{"compound": "cubic ordered Mg0.25Zn0.75Te", "space_group": "P-43m, #215", "system": "under biaxial strain of +3% in the (110) plane, other dimensions fixed", "method": "DFT (PBEsol)", "energy relative to the unstrained cell [meV/atom]": 16.48, "mean in-plane stress, positive in tension [GPa]": 2.824}
{"compound": "orthorhombic ZrSrBa5O8", "space_group": "Immm, #71", "method": "rigid-ion Morse (force field)", "volume [Å³/atom]": 20.5}
{"compound": "WP2", "space_group": "Cmc21", "system": "-2% biaxial strain in the (001) plane", "method": "DFT (r2SCAN)", "density of states within about 0.2 eV of the Fermi level [states/eV per atom]": 0.148, "energy relative to the unstrained cell [meV/atom]": 16.06, "mean in-plane stress, positive in tension [GPa]": -8.957}
{"compound": "L12 Rh3Sc", "method": "vdW-DF3-opt2", "calculated band gap [eV]": 0.00}
{"compound": "monoclinic Ca2SiF8", "space_group": "C2/m, #12", "method": "DFT (PBEsol)", "volume [Å³/atom]": 12.3}
{"compound": "orthorhombic GaB3N2P2", "space_group": "Imm2, #44", "method": "PBEsol+D3(BJ)", "electron effective mass [m_e]": 0.56}
{"compound": "TaPd2Al", "space_group": "P4/mmm", "system": "+1% biaxial strain in the (001) plane", "method": "DFT (r2SCAN)", "remark": "without LO-TO splitting", "highest zone-center phonon [cm-1]": 294}
{"compound": "triclinic SiAsS", "space_group": "P-1, #2", "system": "-1.2% uniaxial strain parallel to [100]", "method": "rev-vdW-DF2", "lowest optical phonon at the zone centre (negative if imaginary) [cm⁻¹]": 109.3}
{"compound": "cubic CdAu2Sc", "space_group": "Fm-3m, #225", "method": "hybrid DFT (HSE06)", "density of states within about 0.2 eV of the Fermi level [states/eV per atom]": 0.415, "mean Fermi velocity [10⁵ m/s]": 8.747}
{"compound": "Cd5OS4", "space_group": "I-4m2", "method": "DFT (r2SCAN)", "remark": "without LO-TO splitting", "highest zone-center phonon [cm-1]": 369}
{"compound": "monoclinic Y3LaSe8", "space_group": "Cm, #8", "method": "hybrid DFT (HSE06)", "remark": "doubtful: the cell and its end members may not have kept one structure", "energy of mixing from LaSe2 and YSe2 in the C2/m structure [meV/atom]": 7.281}
{"compound": "TaSi4GeC4", "space_group": "Cm", "method": "DFT-LDA", "remark": "doubtful: it includes the strain energy of another functional's geometry", "formation energy [eV/atom]": 0.14}
{"compound": "rhombohedral ScBaSe2", "space_group": "R-3m, #166", "method": "hybrid DFT (HSE06)", "density of states within about 0.2 eV of the Fermi level [states/eV per atom]": 0.409, "mean Fermi velocity [10⁵ m/s]": 5.673, "shear modulus (Hill average) [GPa]": 35.90, "Young's modulus (Hill average) [GPa]": 89.74, "elastic constant C11 [GPa]": 97.81, "elastic constant C12 [GPa]": 28.12}
{"compound": "cubic InCu4La", "space_group": "F-43m, #216", "method": "vdW-DF3-opt1", "longitudinal speed of sound in a polycrystal [km/s]": 4.289, "transverse speed of sound in a polycrystal [km/s]": 2.152, "elastic Debye temperature [K]": 283.6}
{"compound": "D022 Ni3V", "space_group": "I4/mmm, #139", "system": "+1.5% (001) biaxial strain", "method": "DFT-LDA", "density of states within about 0.2 eV of the Fermi level [states/eV per atom]": 0.679, "mean Fermi velocity [10⁵ m/s]": 2.667}
{"compound": "NbN", "space_group": "Cm", "system": "on the lattice of WN", "experiment": "unstrained NbN (Fm-3m): electron–phonon coupling constant 0.906 (by McMillan's formula)", "method": "DFT (PBEsol)", "electron-phonon coupling constant λ": 0.289, "electrons' mean free path at 300 K [nm]": 7.479}
{"compound": "tetragonal Fe2Mn4GeSi", "space_group": "P-4m2, #115", "method": "PET-OMat-S (machine-learned potential)", "remark": "without LO-TO splitting", "highest zone-center phonon [cm-1]": 351}
{"compound": "27R-SiC", "space_group": "R3m", "system": "-3% uniaxial strain along [1-100]", "method": "DFT (PBEsol)", "lowest optical phonon at the zone centre (negative if imaginary) [cm⁻¹]": 96.08}
{"compound": "tetragonal AlZrSc2N", "space_group": "P4/mmm, #123", "method": "hybrid DFT (HSE06)", "calculated band gap [eV]": 0.00}
{"compound": "rhombohedral AlSc2Cs3Sb3H3", "space_group": "R3, #146", "method": "r2SCAN+SOC", "formation energy [eV/atom]": -0.57}
{"compound": "2H-AlCuO2", "space_group": "P6_3/mmc, #194", "experiment": "AlCuO2 (delafossite, R-3m): thermal conductivity 3.5 W/(m K) (298 K, bulk material), thermal conductivity 3.5 W/(m K) (298 K)", "method": "PET-MAD-S 1.6 (machine-learned potential)", "mean lattice thermal conductivity at 300 K [W/(m K)]": 55.60, "lattice thermal conductivity across the c axis at 300 K [W/(m K)]": 53.10, "lattice thermal conductivity along the c axis at 300 K [W/(m K)]": 60.59, "mean lattice thermal conductivity at 300 K with a single isotope of each element [W/(m K)]": 56.51}
{"compound": "cubic NaSrBa2", "space_group": "F-43m, #216", "method": "AM05+SOC", "remark": "doubtful", "mean Fermi velocity [10⁵ m/s]": 2.380}
{"compound": "wurtzite BeO", "system": "under +1.8% shear between [11-20] and [0001]", "experiment": "unstrained BeO (P63mc): band gap 10.6 eV", "method": "r2SCAN+rVV10", "calculated smallest direct gap [eV]": 8.466}
{"compound": "tetragonal AuCu2AsSe4", "space_group": "I-42m, #121", "method": "DFT-LDA", "remark": "doubtful: the cell and its end members may not have kept one structure", "energy of mixing from Cu3AsSe4 and Au3AsSe4 in the I-42m structure [meV/atom]": -0.929}